DFT results

Q: What does DFT (r2SCAN) give for LaLuMn2O6 (R3, no. 146)?
A: The theoretical E_g is 0.00 eV.

Q: What does DFT (r2SCAN) give for Lu2Ni3B6 (Cmmm, no. 65)?
A: The volume per atom is 10.1 Å³/atom.
Experiment gives it a volume of 10.29 Å³/atom (diffraction).

Q: What does DFT (r2SCAN) give for silver tetrafluoroaurate (C2/m, no. 12)?
A: The clamped-ion permittivity ε_∞ computed with the r2SCAN functional is 4.16.

Task: estimate the DFT (r2SCAN) result for YRhBi (F-43m, no. 216).
Answer: E_f -0.84 eV atom⁻¹

Q: What does r²SCAN+rVV10 give for weberite-type Na2Te2O7?
A: The E_f is -1.44 eV atom⁻¹.

Q: What does Boltzmann transport with scattering in proportion to the density of states (r²SCAN's bands fitted to HSE06's, with spin-orbit coupling) give for CuH (P63mc)?
A: The n-type Seebeck coefficient S (n = 10²¹ cm⁻³, T = 600 K, τ⁻¹ ∝ DOS) is -36 μV/K and the p-type Seebeck coefficient S (p = 10²¹ cm⁻³, T = 600 K, τ⁻¹ ∝ DOS) is 56 μV/K.

Q: What does DFT (r2SCAN) give for NbO(PO4) (Cc)?
A: The E_f is -2.68 eV atom⁻¹.

Q: What does r²SCAN, from the optical spectrum give for YPd2Au (P4/mmm, no. 123) (wavelength: 633, thickness: 10)?
A: The intraband plasma energy ħω_p is 3.32 eV.